| formula | space group | case | theory | remark | result | measured |
|---|---|---|---|---|---|---|
| SnGe2I6 | Fdd2 | - | r²SCAN+rVV10 | - | mass per unit volume 5.02 g/cm3; signed distance to the hull of all other phases (positive above) 23 meV per atom; crystal binding energy relative to isolated atoms 2.61 eV per atom | - |
| Li10Ca4CdSi5S20 | I222 | - | r²SCAN+rVV10 | - | formation enthalpy -1.43 eV per atom | - |
| Nb2Co21C6 | Fm-3m | - | GGA-PBEsol | - | mean atomic volume 9.3 Å3/atom | - |
| NiPdSi | P4/nmm | - | r2SCAN meta-GGA | - | mass per unit volume 8.51 g/cm3; signed distance to the hull of all other phases (positive above) -42 meV per atom; crystal binding energy relative to isolated atoms 5.12 eV per atom; N(E_F) 0.13 per eV per atom | - |
| Cs8LaIr7O24 | R-3m | - | HSE06 hybrid DFT | - | calculated minimum direct band gap 1.17 eV | - |
| (30-31) BaPt4Cu surface | P-6m2 | - | r2SCAN meta-GGA | - | γ_surf 1.46 J/m^2 | - |
| SbPO4 | P21/m | - | r²SCAN+rVV10 | - | mean atomic volume 13.4 Å3/atom | - |
| GeSe2 | Fdd2 | - | r²SCAN+rVV10 | - | shear elastic modulus 13 GPa; modulus of elasticity in tension 32 GPa | GeSe2 (amorphous): shear modulus 10 GPa, Young's modulus 27.5 GPa |
| BaB6 | Pm-3m | - | r²SCAN+rVV10 | - | K_0 152 GPa | - |
| ordered Mg0.75Cd0.25VF4 | Imm2 | element: V | r²SCAN+U+V | - | mean Hubbard parameter U from r2SCAN linear-response calculations 5.73 eV; average metal–ligand intersite Hubbard V from linear response (r2SCAN) 1.63 eV | - |
| LaCu4P3 | P4/nmm | - | r2SCAN meta-GGA | - | shear elastic modulus 59 GPa; modulus of elasticity in tension 151 GPa | - |
| Ca3Cu4MgN4 | P-4m2 | - | HSE06 hybrid DFT | - | calculated minimum direct band gap 1.45 eV | - |
| CaTaN2 | Fd-3m | - | r2SCAN meta-GGA | - | formation enthalpy -1.42 eV per atom | CaTaN2 (R-3m): formation enthalpy -643.7 kJ/mol (powder, high-temperature oxide melt drop solution calorimetry) |
| Cu2TaPdTe4 | P-42m | - | r2SCAN meta-GGA | the magnetic order is undecided | magnetic moment 0.00 μB/atom | - |
| RbV4O10 | P-1 | - | PBE0 | the magnetic order is undecided | magnetic moment 0.00 μB/atom | - |
| ordered CsGaTe0.5Se1.5 | P1 | - | r2SCAN meta-GGA | - | shear elastic modulus 5 GPa; modulus of elasticity in tension 14 GPa | - |
| V3O5 | P-1 | (01-2) surface | r²SCAN+U | with the H2O split | adsorption energy E_ads of H2O on a surface metal or metalloid cation -1.60 eV; cation-site adsorption energy of CO relative to that of H2O 0.86 eV | - |
| LaScGe3 | P63/mmc | - | GGA-PBEsol | - | mean atomic volume 21.5 Å3/atom | - |
| Tl2ZrO3 | Cmcm | - | HSEsol | - | magnetic moment 0.00 μB/atom | - |
| Ga7Ti8IrO28 | P1 | - | HSE06 hybrid DFT | - | calculated band gap 3.18 eV | - |
| Sr8AlV3O16 | C2/m | - | r²SCAN+U | the magnetic order is undecided | maximum on-site magnetic moment 0.78 μ_B; μ_0M 0.06 T; energy of the lowest non-ferromagnetic order relative to the ferromagnetic state 0.0 meV per magnetic atom | - |
| (110) CoGa7Sb8 surface | F-43m | - | RPBE | - | H adsorption energy (RPBE) 0.01 eV | - |
| Mg3Zn16AlO(OH)20F19 | P1 | (001) surface | r2SCAN meta-GGA | - | γ_surf 0.73 J/m^2 | - |
| (111) alpha-Mg3N2 surface | - | - | r2SCAN meta-GGA | - | non-dissociative H2 adsorption energy with the r2SCAN functional -0.07 eV | - |
| HgMnTe3O12 | P2 | - | r²SCAN+U | the magnetic order is undecided | magnetic moment 0.18 μB/atom | - |
| LiYH4 | I41/a | - | r2SCAN meta-GGA | - | mean atomic volume 10.9 Å3/atom | - |
| ZrTa2 | P-3m1 | - | r2SCAN meta-GGA | - | mean atomic volume 19.4 Å3/atom | - |
| HfNi3 | I4/mmm | - | r2SCAN meta-GGA | - | degree of current spin polarization (negative when minority-spin dominated) 0.00 %; smallest unscreened plasma frequency for any polarisation direction 1.75 eV; maximum plasma frequency over all directions 3.42 eV; resistivity × mean free path (ρλ) 26.5 10⁻¹⁶ Ω m²; best-axis ρλ product 20.7 10⁻¹⁶ Ω m²; ρ_0λ along the worst transport axis 60.3 10⁻¹⁶ Ω m² | - |
| AgAl5Te2Se6 | C2 | - | r²SCAN+rVV10 | - | shear elastic modulus 22 GPa; modulus of elasticity in tension 55 GPa | - |
| Y3CoSi3I | R3m | - | r2SCAN meta-GGA | - | formation enthalpy -0.79 eV per atom | - |
| (010) In3SbS2 surface | Pmn21 | - | r²SCAN+rVV10 | - | γ_surf 0.40 J/m^2 | - |
| Heusler Cu2TiIn | Fm-3m | - | HSE06 hybrid DFT | - | calculated band gap 0.00 eV | - |